Q: What does rVV10 give for Hf2TaS3Te3 [P3m1]?
A: The lowest q = 0 optical phonon frequency ν_opt (minus sign if imaginary) is 17.62 cm⁻¹.

Q: What does r2SCAN give for Ba4Zr3PbO12 [Im-3m]?
A: The a-axis lattice constant is 8.445 Å, the crystallographic density D_x is 6.739 g/cc and the mean distance to the closest neighbouring atom is 2.271 Å.

Task: estimate the HSE06 result for Ti2TaMo3 [P4mm].
Answer: average volume per atom 16.1 Å³/atom

Task: estimate the HSE12s result for Mo4InC2As [P-6m2] (lattice fixed to that of V4InC2As).
Answer: calculated band-gap energy 0.00 eV

Task: estimate the rVV10 result for C2N2 [Pbca] (remark: without LO-TO splitting).
Answer: ω_max(Γ) 2313 cm⁻¹
In experiments on it, the highest zone-centre phonon is 2340 cm⁻¹ (20 K, Raman spectroscopy).

Task: estimate the r2SCAN result for beryllium oxide [P63/m] (pressure: 4.5 GPa).
Answer: lowest q = 0 optical phonon frequency ν_opt (minus sign if imaginary) 241.9 cm⁻¹, lattice thermal conductivity (κ_xx + κ_yy + κ_zz)/3 at 300 K 85.87 W m⁻¹ K⁻¹, lattice thermal conductivity perpendicular to the c axis at 300 K 55.91 W m⁻¹ K⁻¹, phonon thermal conductivity along the c-axis at 300 K 145.8 W m⁻¹ K⁻¹ and average κ_L at 300 K (isotopically pure) 86.11 W m⁻¹ K⁻¹
In the lab, BeO (P63mc) at ambient pressure shows a thermal conductivity of 370 W/(m K) (300 K) and a thermal conductivity of 2.1 W/(cm K) (density 2.8 g/cm3). In the lab, BeO (bromellite, P63mc) at ambient pressure shows a thermal conductivity of 370 W/(m K) (in the basal plane).

Task: estimate the MEAM (force field) result for CsCl-type TiCo (+3% (110) biaxial strain).
Answer: lowest q = 0 optical phonon frequency ν_opt (minus sign if imaginary) 275.8 cm⁻¹

Q: What does HSE06 give for SiPtO4 [I41md] (remark: without LO-TO splitting)?
A: The ω_max(Γ) is 932 cm⁻¹.